Calculated properties

crystal  space group  system  method  result  lab value
ordered K₁.₅Na₀.₅WO₄  P3̄m1  element: O  r2SCAN  average screening contribution to the O 1s shift 1.97 eV  -
tetragonal zircon BiVO4  I41/amd  -  r2SCAN  electronic dielectric constant 5.34; frequency of the lowest-lying optical mode 65 cm^-1; highest phonon frequency at Γ with the non-analytical term correction 928 cm^-1; width of the negative-permittivity region between 770 and 1250 cm⁻¹ 123 cm^-1  -
WTaSe₂S₂  P6̄m2  -  r2SCAN  ΔEf -0.91 eV per atom  -
NaAlSiO4  P1  no spin  r2SCAN+rVV10  atomic volume 13.7 Å^3/atom  NaAlSiO4 (P32): volume 13.44 Å³/atom (300 K, diffraction)
CdSb2O6  P-31m  start: r²SCAN  G0W0 from r2SCAN  min. Eg^dir (G0W0, r2SCAN start) 4.35 eV; ΔEg (direct minus fundamental, G0W0 from r²SCAN) 0.30 eV  -
GeMoO₄  I4₁/a  -  r2SCAN  me* 0.96 m_0  -
CoMgGe  P4/nmm  -  r2SCAN  r.m.s. velocity on the Fermi surface 5.46 10⁵ m/s  -
Sn₂GaBr₅  P2₁/c  -  r2SCAN+rVV10  calculated Kane energy at the minimum direct band gap 0.00 eV  -
NaAcS2  P3m1  -  r2SCAN  atomic volume 28.1 Å^3/atom  -
KZnInCl4  Pnma  -  r2SCAN+rVV10  calculated energy gap 4.16 eV  -
Na3PO2S2  Cm  -  HSE06  calculated energy gap 4.64 eV  -
In₂Cu₃Ca₄P₅  P6̄m2  -  HSE06  net magnetization 0.00 μ_B/atom  -